Simulation summary

Li1 Sb1 Se2 (space group R-3m) / r²SCAN / formation enthalpy -0.70 eV/atom
F4 Mn1 Na1 (space group C2/c) / r²SCAN+U / theoretical E_gap 2.91 eV
H1 Mn2 Ni6 (space group Fm-3m), transition: Curie / PBE force theorem / θCW (magnetic force theorem) 1073 K / energy width of the spin-wave dispersion within the force-theorem approach 181 meV / force-theorem spin wave stiffness coefficient 460 meV Å²
CsCoCl3 (cesium trichlorocobaltate(II)) (space group P63/mmc) / r²SCAN+U / ρ_calc 3.58 g/cc / ΔE vs. competing phases -26 meV per atom
Cl6 Cs2 In1 La1 (space group Fm-3m) / r²SCAN / V/N 39.0 Å^3/atom
K2 O12 Sr2 W3 (space group C2) / r²SCAN / ρ_calc 4.85 g/cc / ΔE vs. competing phases 96 meV per atom / cohesive energy (E_coh) 5.93 eV/atom
Cs1 Fe1 Ge1 O4 (space group P63) / r²SCAN+U / V/N 18.2 Å^3/atom
B1 F6 Na1 Rb2 (space group Fm-3m) / r²SCAN0 / theoretical lowest direct bandgap 10.49 eV / ρ_calc 4.17 g/cc / ΔE vs. competing phases 322 meV per atom
Be1 H7 La1 Mg1 (space group P1) / HSE / theoretical E_gap 3.79 eV
MgAlB4 (space group P6/mmm) / GGA-PBE / ρ_calc 2.91 g/cc / ΔE vs. competing phases -31 meV per atom / cohesive energy (E_coh) 5.13 eV/atom / total DOS at the Fermi energy 0.12 per eV per atom
Li3 Lu1 O3 (space group P21/c) / HSEsol / V/N 9.9 Å^3/atom
Hf4 Lu3 Nb3 O20 (space group P-1) / r²SCANh / theoretical E_gap 4.32 eV
Al2O2ClF (space group P21/m) / r²SCAN+rVV10 / formation enthalpy -3.12 eV/atom
Mg4 P2 Te1 (space group R-3m) / HSE / V/N 21.2 Å^3/atom
Be2 N2 O1 Si1 (space group Cmc21) / r²SCAN / ρ_calc 3.17 g/cc / ΔE vs. competing phases 28 meV per atom / cohesive energy (E_coh) 6.01 eV/atom
Mn1 Si2 Y2 (space group Ibam) / r²SCAN / V/N 22.4 Å^3/atom
NaCl-type caesium hydride / derived from G0W0@HSE06 / one-shot GW bandgap correction ΔEg on top of HSE06 1.60 eV
CsPbLuF6 (space group C2/c) / GGA-PBE / magnetization M 0.00 μB per atom
Ca3AlSb3 (space group Pnma) / HSE / theoretical lowest direct bandgap 0.77 eV [expt.: band gap = 0.65 eV]
Ge3N4 (germanium(IV) nitride) (space group I-43d) / HSE / theoretical E_gap 3.42 eV
Ba3 Cd5 Pt1 (space group C2) / r²SCAN / ρ_calc 6.99 g/cc / ΔE vs. competing phases 36 meV per atom / cohesive energy (E_coh) 2.35 eV/atom / total DOS at the Fermi energy 0.70 per eV per atom
Na2S3 (disodium trisulfide) (space group Cmcm) / r²SCAN+rVV10 / V/N 26.0 Å^3/atom
Ni5CuGa2Al2 (space group R-3m) / r²SCAN / modulus of rigidity (G) 46 GPa / Young's modulus 127 GPa
O3 S3 Ti1 Zr2 (space group P31m) / r²SCAN+D4, harmonic / frequency of the lowest-lying optic mode at the Brillouin-zone centre (r²SCAN, imaginary taken as negative) 83 1/cm / r2SCAN wavenumber of the highest optical mode at Γ excluding the non-analytical term 500 1/cm / lowest r2SCAN phonon frequency at zone-boundary points q = G/2 (negative if imaginary) 33 1/cm / most negative vibrational frequency with the r2SCAN meta-GGA (0 if all frequencies are real) 0 1/cm / maximum phonon frequency (r2SCAN) 551 1/cm / centre of gravity of the r²SCAN vibrational density of states 296 1/cm
Br1 Se1 W1 (space group F-43m) / r²SCAN+D4 / formation enthalpy -0.52 eV/atom
Cu3 Os2 Ru4 (space group P-3m1) / GGA-PBE / formation enthalpy 0.04 eV/atom
Lu4In2O9 (space group C2/m) / HSE / formation enthalpy -2.95 eV/atom
Cr2 O5 Ti1 (space group C2/c) / r²SCAN+U / formation enthalpy -2.67 eV/atom
Eu(OH)3 (space group P-1) / the Hubbard-I limit (on PBEsol, with multiplets scaled to measurement) / CT energy (filled bands → 4f) 3.63 eV / mean lanthanide oxidation state in the Hubbard-I limit 3
CaYAlO4 (space group Cmc21) / r²SCAN / V/N 11.2 Å^3/atom
chalcopyrite Ga2AsP / r²SCANh / theoretical E_gap 2.18 eV [expt.: Ga2AsP (alloy, F-43m): band gap = 2.0 eV (300 K)]
As1 Cr1 Ti1 (space group P-62m) / r²SCAN+rVV10 / magnetization M 0.69 μB per atom